tetragonal Fe5Co2Pt2Ni (space group No. 99), -1.2% biaxial strain in the (100) plane by PBEsol => density of states within about 0.2 eV of the Fermi energy 0.854 states/eV per atom, spin polarization ratio near the Fermi energy -58.35 %, largest local magnetic moment (spin contribution) 2.849 μ_B, energy difference ΔE with respect to the unstrained lattice 4.297 meV per atom, mean in-plane stress (negative in compression) -4.570 GPa
trigonal Ga2Al4N5P (space group No. 156) by MS1 => ΔH_f -0.89 eV atom⁻¹
C8H8Br4 (space group P21/c), +0.75% biaxial strain in the (001) plane by TPSSh => calculated VBM–CBM gap 4.31 eV
tetragonal Y2ScInN (space group No. 123) by r2SCAN => density of states within about 0.2 eV of the Fermi energy 0.463 states/eV per atom, G_H 72.78 GPa, E_VRH 174.8 GPa, elastic tensor component C11 198.0 GPa, elastic tensor component C12 36.11 GPa, elastic tensor component C13 56.31 GPa
tetragonal MoV2N (space group No. 129) by r2SCAN => mean atomic volume 11.6 A^3/atom
Ra2Sr2SiGe (space group P-4m2) by r²SCAN+SOC => calculated VBM–CBM gap 0.19 eV
rhombohedral BaLa2Pt (space group No. 166) by HSE06 => θ_D^el 94.45 K
U2Fe2Ga (space group P4/mbm) by PET-OMat-S (machine-learned potential) (remark: without LO-TO splitting) => highest optical phonon frequency at Γ 196 1/cm
rhombohedral Al7PAs2Sb4 (space group No. 160), at 6 GPa by HSE06 => mean atomic volume 24.1 A^3/atom
tetragonal YAu2InAl (space group No. 129) by PBEsol (remark: doubtful) => density of states within about 0.2 eV of the Fermi energy 0.433 states/eV per atom
orthorhombic molybdenum diarsenide (MoAs2) (space group No. 36), at 3 GPa by AM05 => density of states within about 0.2 eV of the Fermi energy 0.198 states/eV per atom
monoclinic C2H6Zn (space group No. 14) by HSE06+D3 => calculated VBM–CBM gap 5.61 eV
Pt2NiAgCo8 (space group P2/m) by HSE06 => total magnetic moment per atom 1.51 μB per atom
cubic Ca2ScNbO6 (space group No. 225) by LDA => mean atomic volume 12.3 A^3/atom
orthorhombic silicon dioxide (SiO2) (space group No. 40), at 16 GPa by r2SCAN => electron effective mass 0.49 m_0; vs experimental value: SiO2 (amorphous): electron mass = 0.5 m_e (film, tunnelling effective mass, thermally grown thin oxide, Fowler-Nordheim tunnelling)
monoclinic Hf3PtS2Se6 (space group No. 10), +1% uniaxial strain along [010] by HSE06+D3 => calculated direct gap E_g,dir 0.964 eV, energy difference ΔE with respect to the unstrained lattice 0.946 meV per atom, uniaxial stress σ (positive in tension) 1.312 GPa
rhombohedral SrCa2Ga4O9 (space group No. 155) by evGW0@r²SCAN => calculated VBM–CBM gap 4.56 eV
cubic Pb2CrWO6 (space group No. 225) by HSE06 => calculated VBM–CBM gap 0.00 eV
Hf2TiCrN4 (space group P2/m) by r2SCAN => density of states within about 0.4 eV of the Fermi energy 0.419 states/eV per atom, spin polarization ratio near the Fermi energy 4.84 %, largest local magnetic moment (spin contribution) 2.390 μ_B, energy relative to the ordered Cmmm structure 5.748 meV per atom
tetragonal PdAu6Al (space group No. 123) by MACE-MPA-0 (machine-learned potential) => elastic tensor component C44 27.58 GPa, max. Γ phonon freq. (computed cell) 170.1 1/cm, Poisson's ratio from the Hill-averaged bulk and shear moduli 0.429, polycrystalline P-wave velocity 3.191 km s⁻¹, shear sound speed (polycrystalline) 1.126 km s⁻¹, θ_D^el 147.4 K
yttrium monoaluminate perovskite, -0.5% biaxial strain in the (001) plane by HSE06 => mean atomic volume 10.1 A^3/atom; vs experimental value: unstrained YAlO3 (P63/mmc): volume = 12.34 Å³/atom (diffraction)
Hf3Ga5 (space group Pmmm) by PBEsol => calculated VBM–CBM gap 0.00 eV
orthorhombic Y5As4Te (space group No. 71) by PET-OMat-S (machine-learned potential) (remark: without LO-TO splitting) => highest optical phonon frequency at Γ 213 1/cm
W3Ru2Ni (space group P4/mmm) by r²SCAN+rVV10 => ΔH_f 0.11 eV atom⁻¹